First-principles data

Formula; Symmetry; System; Theory; Remark; Result; measured
TlHBr2; I4/mcm; +3% shear strain between [110] and [001]; TASK; -; electron effective mass m* 0.40 m_0; -
monoclinic NaAgTa2N4; C2; I-4 ordering; DFT (PBEsol); doubtful: it relaxed to a cell whose proportions differ from the given one's by over 8%; cell volume per atom 15 Å3/atom; -
cubic CdPtSn; F-43m; -; hybrid DFT (HSE06); -; "single-crystal elastic constant C44 28.11 GPa; Poisson's ratio (Voigt–Reuss–Hill average) 0.383; polycrystalline longitudinal elastic wave velocity vl 3.602 km s⁻¹; polycrystalline transverse sound velocity 1.569 km s⁻¹; Debye temperature from elastic constants 189.3 K"; -
C16H6Cl2N4; P21/c; -; r2SCAN+D3(BJ); -; "shortest center-to-vertex distance in the C coordination polyhedron 1.081 Å; distance from carbon to the furthest atom in its first coordination sphere 1.493 Å"; -
monoclinic ordered MnClBr0.5I0.5; Cm; spiral magnetic structure, 120° turn angle; rev-vdW-DF2; -; net magnetic moment μ 0.0 μB/atom; -
trigonal ordered Ga0.5Al0.5Se0.875S0.125; P3m1; ε_biax = +1.5% in the (0001) plane; HSE06+D3; -; calculated bandgap 1.7 eV; -
rhombohedral PdAu2AgIn2; R3m; -; PET-OMat-S (machine-learned potential); -; lowest optical phonon frequency at Γ (imaginary shown as negative) 48.37 cm^-1; -
orthorhombic Ti3Ta3Si4; Amm2; -; PET-OMat-S (machine-learned potential); -; lowest optical phonon frequency at Γ (imaginary shown as negative) 98.92 cm^-1; -
monoclinic Ga2Al2N3Sb; Cm; -; DFT (r2SCAN); -; N(E) within ~0.2 eV of EF 0.160 states/eV per atom; -
trigonal KCdBiBr6; P312; -; DFT (r2SCAN); -; calculated bandgap 3.9 eV; -
tetragonal La2Sb; I4/mmm; ε_biax = +2.4% in the (001) plane; SCAN; -; calculated bandgap 0.0 eV; unstrained La2Sb (I4/mmm): band gap = 0 eV (a metal, no gap)
tetragonal HfSc2Cu; P4/mmm; -; PBEsol+SOC; -; N(E) within ~0.2 eV of EF 1.034 states/eV per atom; -
cubic Cs3SO4H; P-43m; in the unit cell of Cs3SO4F; DFT (PBEsol); -; electron effective mass m* 0.51 m_0; -
rhombohedral LuInSe2; R-3m; -; DFT (PBEsol); -; calculated bandgap 0.3 eV; -
W3MoO12; I4mm; +2.4% uniaxial strain along [100]; LAK; -; "lowest photon energy hν with α ≥ 10 μm⁻¹ 2.034 eV; reflectivity at 589 nm 24.50 %; refractive index at 589 nm 2.858; refractive index at 193 nm 1.468; extinction coefficient κ (λ = 193 nm) 0.879"; -
orthorhombic La2Ni3; Cmce; +2% uniaxial strain parallel to [001]; DFT (r2SCAN); -; "unit-cell parameter a 4.954 Å; length of lattice vector b 9.434 Å; c-axis length 8.120 Å; theoretical density 7.945 g/cc; average nearest-neighbor distance 2.648 Å; shortest center-to-vertex distance in the Ni coordination polyhedron 2.477 Å"; La2Ni3 (Cmce): a = 5.114, b = 9.732, c = 7.907 Å (diffraction, on the paper's own axes)